optB88-vdW run on NiCoTi2Si2 (R3m, rhombohedral) (remark: doubtful: the average over energy may be far from the value at the Fermi level itself, and can even change the other way) finished: electronic density of states near the Fermi level (within about 0.2 eV) = 0.692 states/eV per atom
PET-OMat-S (machine-learned potential) run on In4AlSb3As2 (R3m, rhombohedral) finished: isotropic shear modulus μ (Hill approximation) = 20.56 GPa, aggregate Young's modulus Y (VRH) = 53.28 GPa, elastic stiffness c11 = 74.71 GPa, elastic stiffness c12 = 30.86 GPa, elastic stiffness c13 = 24.26 GPa, elastic stiffness c33 = 83.27 GPa
MACE-MPA-0 (machine-learned potential) run on U2N2Te (P-3m1) finished: average volume per atom = 19.1 Å^3/atom; vs observed: U2N2Te (I4/mmm): volume = 19.73 Å³/atom (diffraction)
r2SCAN run on Ru2YP2 (P4/nmm, tetragonal) finished: calculated band-gap energy = 0.00 eV
TASK run on B1 ZnO, -1% uniaxial strain parallel to [111] finished: average electron effective mass = 0.25 mₑ; vs observed: unstrained ZnO (wurtzite, P63mc): electron mass = 0.24 m_e
HSE06 run on Mo2SnS3Se3 (P3m1) (remark: doubtful: it includes the strain energy of another functional's geometry) finished: E_f = -0.37 eV per atom
optB88-vdW run on 3R graphite (C), +1.5% uniaxial strain parallel to [11-20] finished: E_strain = 5.916 meV/atom, tension-positive uniaxial stress = 14.24 GPa
PBEsol run on AlGa4As5 (I-4, tetragonal) (remark: without LO-TO splitting) finished: maximum zone-center phonon frequency (no LO-TO splitting) = 345 cm⁻¹